Computed values

With PET-OMAD-S (machine-learned potential), we obtain for vanadium substituting for Nb in trigonal niobium disilicide (NbSi2) (P3112) (substituted fraction x = 1/9) a substitution energy of 0.41 eV.
With HSE, we obtain for neutral antisite Bi on the In sublattice (Bi_In) in a sheet of InBiBr6 (biaxial strain ε∥ = +2.4%, cell size 32 atoms) an electron affinity of 3.79 eV.
Calculations on the (100) surface of PdNiSi2 (Pmn21) (5.1 Å film) with GGA-PBEsol yield a work function of 4.57 eV.
With GGA-PBEsol, we obtain for the (001) surface of ferrite (iron) (4.2 Å thin film) a net moment of 2.78 μB/atom.
Calculations on the (010) surface of orthorhombic magnesium silicon phosphide (MgSiP2) (Pna21) (4.0 Å thin film) with GGA-PBE yield an ionization energy of 5.92 eV.
Calculations on monoclinic HgCd4MgSe3S3 (Cm) with LAK (remark: doubtful: it includes the strain energy of another functional's geometry) yield an energy of mixing from MgCd4HgSe6 and MgCd4HgS6 in the Cm structure of 12.38 meV/atom.
With DFT-LDA, we obtain for cadmium tin phosphide chalcopyrite a volume of 24.7 Å³/atom.
Calculations on a two-dimensional crystal of monoclinic Bi4Sb2Te9 (C2/m) (2-layer-thick film) with rVV10 yield an electron affinity of 4.72 eV.
Calculations on monoclinic Al2B2As3Sb (Cm) with SevenNet-l3i5 (machine-learned potential) yield a lowest optical phonon at the zone centre (negative if imaginary) of 66.78 cm⁻¹.
Calculations on Cl substituting for O (Cl_O) (site 4 of 6) in rhombohedral AlGaMg3O6 (R3m) (substituted fraction x = 1/24) with HSE (remark: doubtful) yield a net spin moment of the cell of 1 μB.
With GGA-PBEsol, we obtain for As substituting for Si (As_Si) (next to 4 Co, 2 Ni and 2 Si) in orthorhombic NiCoSi2 (Pmc21) (substituted fraction x = 1/16) a density of states within about 0.4 eV of the Fermi level of 0.340 states/eV per atom.
With GGA-PBE, we obtain for Ti4CSe (F222) a density of states within about 0.4 eV of the Fermi level of 0.899 states/eV per atom.
Calculations on the (010) surface of IrIn2 (Fddd) (7.5 Å film) with GGA-PBEsol yield a density of states within about 0.2 eV of the Fermi level of 0.655 states/eV per atom.
With optB86b-vdW, we obtain for trigonal Ge2SbGaTe5 (P3m1) a density of states within about 0.4 eV of the Fermi level of 0.392 states/eV per atom.
With PBE+D3(BJ), we obtain for Sb substituting for Te (Sb_Te) in trigonal Ga4TeSeS2 (P3m1) (substituted fraction x = 1/4) a lattice constant a of 3.743 Å, a lattice constant c of 15.91 Å, a mean distance from the doped site to its 3 nearest neighbours of 2.644 Å and a change in volume per atom of -0.854 %.
With r²SCAN, we obtain for hexagonal MoTaCN (P-6m2) a density of states within about 0.2 eV of the Fermi level of 0.450 states/eV per atom.
With vdW-DF-cx, we obtain for orthorhombic VMo3S8 (Pmm2) a density of states within about 0.4 eV of the Fermi level of 0.243 states/eV per atom.
Calculations on the (001) surface of cubic ZrSb (P213) (8.4 Å thin film) with GGA-PBEsol yield a work function of 3.98 eV.
Calculations on Mg substituting for Li (Mg_Li) in cubic cesium lithium molybdate (substituted fraction x = 1/4) with HSE yield a computed widest gap near the Fermi level of 5.577 eV, a computed gap between filled and empty levels of 0.000 eV and a largest spin moment on one atom of 0.108 μB. In experiments on undoped CsLiMoO4 (F-43m), the optical gap is 4.2 eV (single crystal, optical absorption edge).
With PET-OMat-S (machine-learned potential), we obtain for Al substituting for Si (Al_Si) (site 1 of 4) in monoclinic GeSi2N4 (Pm) (substituted fraction x = 1/12) a substitution energy of 0.44 eV.
Calculations on Sb substituting for Ge in Sn2CGe (P-4m2) (1 in 8) with optB88-vdW (remark: doubtful: it includes the strain energy of another functional's geometry) yield a substitution energy of 0.48 eV.
Calculations on the (111) surface of cubic AgW3 (Pm-3m) (6.9 Å thin film) with GGA-PBEsol yield a surface energy of 2.78 J/m2.
With SevenNet-0 (machine-learned potential), we obtain for neutral O at an interstitial site (O_i) in B2 cesium chloride (32-atom simulation cell, Cs-rich chemical potentials) a defect formation energy of 0.97 eV.
Calculations on the (11-20) surface of trigonal AlIn2P2As (P3m1) (4.2 Å thin film) with PBE0@PBE yield a computed band gap of 3.25 eV.
With GGA-PBE, we obtain for Au4Pb2AsP2Sb (Cm) a density of states within about 0.4 eV of the Fermi level of 0.382 states/eV per atom.
Calculations on the (110) surface of tetragonal AlCrMo (I4mm) (8.8 Å thin film) with GGA-PBE (remark: doubtful) yield a mean distance to the nearest neighbour of 2.465 Å, a distance between the film's outermost nuclei of 6.882 Å and a shortest distance between two atoms of 2.377 Å.
With GGA-PBE, we obtain for the (010) surface of orthorhombic NiPdGeSi (Pmn21) (5.5 Å thin film) a density of states within about 0.2 eV of the Fermi level of 0.584 states/eV per atom.
With r²SCAN, we obtain for the (11-20) surface of ferroelectric LiTaO3 (R3c) (10.4 Å film) an electron affinity of 3.11 eV.
With GGA-PBEsol, we obtain for the (10-10) surface of wurtzite GaAs (P63mc) (14.0 Å film) an electron affinity of 4.22 eV. In experiments on GaAs (F-43m), the electron affinity is 4.07 eV (300 K).
With DFT-LDA, we obtain for a two-dimensional crystal of Sc4SeTe5 an electron affinity of 5.19 eV.
Calculations on hexagonal In3AlN4 (P63mc) with GGA-PBEsol yield a volume of 14.1 Å³/atom.
Calculations on the (100) surface of orthorhombic FeCo (Cmmm) (5.6 Å thin film) with GGA-PBEsol yield a work function of 4.25 eV.